Ga2In8As3PSb6 in Pm by PET-MAD-S 1.6 (machine-learned potential) => volume 31 Å³/atom
FeCu2Al4 in R-3m by GGA-PBEsol => volume 14 Å³/atom
Cu1 Hf1 Sc2 in P4/mmm, tetragonal by WC => calculated band gap 0.0 eV
Mo5 Nb1 Ta2(100) slab in I4/mmm, tetragonal, thickness t = 11.2 Å by r2SCAN+SOC => density of states within about 0.2 eV of the Fermi level 0.708 states/eV per atom
Co1 Cu1 Sn4(101) slab in P4/mmm, tetragonal, thickness t = 3.6 Å by r²SCAN => density of states within about 0.2 eV of the Fermi level 0.618 states/eV per atom, spin polarisation near the Fermi level 7.71 %, largest spin moment on one atom 1.869 μB
Ag2 Al5 Cu5 in P3m1, trigonal, substitutional Ni on the Ag site (next to 9 Ag and 3 Cu), 1-in-8 replacement by r²SCAN => substitution energy 0.4 eV
B2 cobalt monosilicide, substitutional Ti on the Co site, x_Ti = 12.5% by r²SCAN (remark: doubtful) => lattice constant a 2.801 Å, mean distance from the doped site to its 8 nearest neighbours 2.465 Å, change in volume per atom 4.211 %
Au8 Cu6 Ga1 In1 in Cmmm, orthorhombic by SevenNet-l3i5 (machine-learned potential) (remark: doubtful: it relaxed to a cell whose proportions differ from the given one's by over 8%) => bulk modulus 124 GPa
Cs3 H6 Ir1(110) slab in Fm-3m, cubic, thickness t = 6.3 Å by LDA => ionization energy 3.0 eV
Ca5P8 in C2/m, La substituting for Ca (site 1 of 3), 1 in 10 by GGA-PBEsol => substitution energy 0.0 eV
Mo3 Ta3 W2(100) slab in Immm, orthorhombic, thickness t = 8.0 Å by r2SCAN+SOC => density of states within about 0.2 eV of the Fermi level 0.791 states/eV per atom
Mg6RhAg in I4/mmm by r²SCAN => density of states within about 0.4 eV of the Fermi level 0.330 states/eV per atom
Ag1 Ga6 in P4/mmm, tetragonal, neutral Ga vacancy (12-fold site), 28-site supercell, μ_Ga at the Ga-rich limit by SevenNet-l3i5 (machine-learned potential) => defect formation energy 0.1 eV
ordered Cs$_{0.8}$K$_{0.2}$Au(110) slab in P4/mmm, tetragonal, thickness t = 8.8 Å by GGA-PBEsol => calculated band gap 0.7 eV
Au1 Pt5 V4(110) slab in P4/mmm, tetragonal, thickness t = 3.8 Å by r2SCAN+SOC (remark: doubtful: it includes the strain energy of another functional's geometry) => surface energy 2.4 J/m2
XA-type Fe$_2$CoSi by optB88-vdW => net moment 1.2 μB/atom; vs observed: saturation moment per atom = 1.248 μB (inverse Heusler Xa (Hg2CuTi type))
Al3 Zr2(100) slab in Fdd2, orthorhombic, thickness t = 11.9 Å by GGA-PBEsol => surface energy 1.9 J/m2
1T-palladium diselenide(11-20) slab in P-3m1, trigonal, thickness t = 3.8 Å by GGA-PBEsol => density of states within about 0.2 eV of the Fermi level 0.432 states/eV per atom
As2 C6 P1 Se3 Zr12 in P-62m, hexagonal by BEEF-vdW => density of states within about 0.4 eV of the Fermi level 0.393 states/eV per atom
Ba1 Ga2 Ge1 In1(100) slab in C2, monoclinic, thickness t = 7.2 Å by r²SCAN (remark: doubtful) => density of states within about 0.2 eV of the Fermi level 0.295 states/eV per atom
Sr2Zn3O5, (010) film, about 8 Å thick (on the ordered crystal's own axes) by sX-LDA => calculated band gap 2.9 eV
Cs1 F6 La1 Pb1 in P3, trigonal, neutral H interstitial, 27-atom cell, chemical potentials of the pure elements by PET-OMat-S (machine-learned potential) => defect formation energy 1.6 eV
strontium pyrotantalate in C2/m, monoclinic by vdW-DF3-opt1 => mean electron mass 0.55 m_e
Nb1 Pt2(100) slab in Immm, orthorhombic, thickness t = 4.2 Å by r2SCAN+SOC => density of states within about 0.2 eV of the Fermi level 1.082 states/eV per atom
ordered BaIn$_{2.5}$Al$_{1.5}$ in P-4m2, tetragonal, neutral In vacancy (site 3 of 4), 30-atom host supercell by r2SCAN+SOC => density of states within about 0.4 eV of the Fermi level 0.298 states/eV per atom
Be2 Hf1 in P6/mmm, hexagonal by GGA-PBEsol => density of states within about 0.2 eV of the Fermi level 0.539 states/eV per atom, mean Fermi velocity 4.895 10⁵ m/s
ordered Cs$_2$Te$_{1.5}$Se$_{1.5}$ in P1, triclinic by PET-OMAD-S+D3(BJ) (machine-learned potential) => energy of formation -0.9 eV/atom
Co4 Ge4 Hf3 in C2/m, monoclinic, substitutional Ti on the Hf site (6-fold site), 1-in-9 replacement by r²SCAN => lattice constant a 7.569 Å, lattice constant b 12.76 Å, lattice constant c 3.787 Å, mean distance from the doped site to its 6 nearest neighbours 2.674 Å, change in volume per atom -0.616 %
CdHg2S3 in I-4m2, neutral Hg-on-S antisite (next to 4 Hg), 30-atom cell, from the pure elements by r²SCAN => defect formation energy 2.5 eV
Al7 Cu1 Y2 in P4mm, tetragonal, neutral Al vacancy (site 1 of 5), 30-atom cell, chemical potentials of the pure elements by optPBE-vdW (remark: doubtful: it includes the strain energy of another functional's geometry) => defect formation energy 0.5 eV
B1 Ca1 Ru1(101) slab in P4/nmm, tetragonal, thickness t = 10.6 Å by r²SCAN => density of states within about 0.2 eV of the Fermi level 0.472 states/eV per atom
Au1 H1 S1 in Aem2, orthorhombic, sheet, 2-layer slab by vdW-DF3-opt2 => electron affinity 3.2 eV